## MoTaC2 (space group #164)
LAK results
E_f: -0.1 eV/atom

## ordered Sn1.5Ge1.5P4 (space group #146)
SevenNet-l3i5 (machine-learned potential) results
E_f: 0.2 eV/atom

## BaYMn2O5 (space group P4/mmm)
RPBE results
remark: not the ground state; doubtful: it includes the strain energy of another functional's geometry
E_f: -2.2 eV/atom

## InGa2N2Sb (space group Imm2)
PET-OMat-S (machine-learned potential) results
E_f: -0.1 eV/atom

## MgHgZnS3 (space group #156)
WC results
remark: doubtful: it includes the strain energy of another functional's geometry
E_f: -0.7 eV/atom

## Tm2RuCo2Ga9 (space group #63)
GGA-PBE results
E_f: -0.5 eV/atom

## wurtzite lithium bromide
PET-OMAD-S+D3(BJ) (machine-learned potential) results
E_f: -1.7 eV/atom
experiment: LiBr (cubic, Fm-3m): formation enthalpy -350 kJ/mol, or -1.81 eV/atom

## Ga2Al2Sb3As (space group #38)
PBE+D3 results
remark: doubtful: it includes the strain energy of another functional's geometry
E_f: -0.2 eV/atom

## In4PAsSb2 (space group #160)
PET-OMAD-S (machine-learned potential) results
E_f: -0.1 eV/atom

## ReCrO4 (space group Immm)
GGA-PBEsol results
remark: doubtful: it includes the strain energy of another functional's geometry
E_f: -1.9 eV/atom

## ordered Ga0.5Al0.5N (space group #216)
r²SCAN results
remark: doubtful: it includes the strain energy of another functional's geometry
E_f: -1.1 eV/atom

## Pb2RuNbO6 (space group #123)
PW91 results
remark: doubtful: it includes the strain energy of another functional's geometry
E_f: -1.7 eV/atom

## aluminum orthophosphate (space group #82)
MACE-MPA-0 (machine-learned potential) results
E_f: -2.8 eV/atom
experiment: AlPO4 (hexagonal, P3121): formation enthalpy -1734 kJ/mol (298.15 K)

## half-Heusler MnCoSb
MACE-MPA-0 (machine-learned potential) results
E_f: 0.3 eV/atom

## zinc blende ZnS
SevenNet-l3i5 (machine-learned potential) results
E_f: -0.8 eV/atom
experiment: formation enthalpy -206.1 kJ/mol

## Co2RhNiP2 (space group P-62m)
GGA-PBE results
E_f: -0.5 eV/atom

## ordered Cd0.25Zn0.75O (space group #8)
MACE-MPA-0 (machine-learned potential) results
E_f: -1.4 eV/atom

## cubic Laves phase HfW2
GGA-PBEsol results
E_f: -0.2 eV/atom

## Pb3Ge5 (space group Cm)
GGA-PBE results
E_f: 0.2 eV/atom

## SnPb3Te4 (space group #221)
r²SCAN results
E_f: -0.4 eV/atom

## lutetium niobate (space group #4)
r²SCAN results
remark: doubtful: it includes the strain energy of another functional's geometry
E_f: -3.3 eV/atom

## CdSnS2 (space group #129)
rev-vdW-DF2 results
E_f: -0.4 eV/atom

## ordered PbGe0.5Sn0.5 (space group #156)
SevenNet-l3i5 (machine-learned potential) results
E_f: 0.2 eV/atom

## In4GaBAs6 (space group #8)
DFT-LDA results
E_f: -0.1 eV/atom